Simulation summary

Calculations on Sn2GeSeTe2 [P3m1] (-3% biaxial strain in the (0001) plane) with PET-MAD-S 1.6 (machine-learned potential) yield a volume of 29.4 Å³ per atom.
With DFT (PBEsol), we obtain for ZrHfO4 [No. 59] a volume of 10.9 Å³ per atom.
Calculations on In2AsPS6 [No. 59] with PET-OMAD-S (machine-learned potential) yield a volume of 23.2 Å³ per atom.
Calculations on CrCa2P3 [No. 2] with DFT (r2SCAN) yield a volume of 20.5 Å³ per atom.
With r2SCAN+D3(BJ), we obtain for C18H8N4O2 [No. 12] (+2% uniaxial strain along [100]) a volume of 9.6 Å³ per atom. As measured, unstrained C18H8N4O2 (C2/m) has a volume of 10.04 Å³/atom (296 K, diffraction).
Calculations on Mo3W [No. 11] with DFT (PBEsol) yield a volume of 15.8 Å³ per atom.
Calculations on ReAgO4 [No. 110] with MACE-MPA-0+D3(BJ) (machine-learned potential) yield a volume of 17.7 Å³ per atom. Experiment gives ReAgO4 (I41/a) a volume of 14.18 Å³/atom (297 K, diffraction).
Calculations on PbCd7S7Se [No. 160] with DFT (PBEsol) yield a volume of 26.2 Å³ per atom.
With MACE-MPA-0+D3(BJ) (machine-learned potential), we obtain for C12H12S4 [No. 14] (at 4 GPa) a volume of 9.0 Å³ per atom. When C12H12S4 (P21/c) at ambient pressure is measured, the volume is 10.66 Å³/atom (296 K, diffraction).
With DFT (PBEsol), we obtain for HfTi2C2 [P3m1] (at 10 GPa) a volume of 12.3 Å³ per atom.
Calculations on PdGeS [No. 29] (+1.5% biaxial strain in the (010) plane) with optPBE-vdW yield a volume of 18.3 Å³ per atom.
Calculations on Co3Sn4 [C2/m] (spins ferromagnetic) with DFT (PBEsol) yield a volume of 17.2 Å³ per atom.
With rev-vdW-DF2, we obtain for GaCuN2Se6 [No. 163] a volume of 18.9 Å³ per atom.
Calculations on CrVO2 [No. 166] with SOGGA (remark: not the ground state) yield a volume of 10.0 Å³ per atom.
Calculations on NiPd2Ta [No. 139] with DFT (LDA) yield a volume of 13.6 Å³ per atom.
Calculations on W3MoPb6O18 [No. 146] with DFT (r2SCAN) yield a volume of 15.4 Å³ per atom.
Calculations on Bi3AgS5 [No. 12] with DFT (r2SCAN) yield a volume of 25.0 Å³ per atom. In experiments on it, the volume is 24.46 Å³/atom (diffraction).
Calculations on W5Ta2 [No. 12] (+1% biaxial strain in the (001) plane) with EAM (force field) yield a volume of 16.6 Å³ per atom.
With DFT (r2SCAN), we obtain for Co2TiTa [No. 11] a volume of 13.6 Å³ per atom.
With r2SCAN+rVV10, we obtain for Se [Cmcm] a volume of 29.2 Å³ per atom. Measurements on Se (P21/c) find a volume of 29.81 Å³/atom (299 K, diffraction).
Calculations on Cu [No. 166] with GFN1-xTB (tight binding) yield a volume of 14.0 Å³ per atom. Experimentally, Cu (Fm-3m) has a volume of 11.49 Å³/atom (180 K, diffraction).
With DFT (PBEsol), we obtain for ScTlSe2 [R-3m] a volume of 25.0 Å³ per atom.
With SevenNet-0 (machine-learned potential), we obtain for Ti2Ir2Co2ZnAl [P-4m2] a volume of 13.7 Å³ per atom.
With hybrid DFT (HSE06), we obtain for MoPt2 [Immm] a volume of 14.9 Å³ per atom. In experiments on it, the volume is 14.77 Å³/atom (diffraction).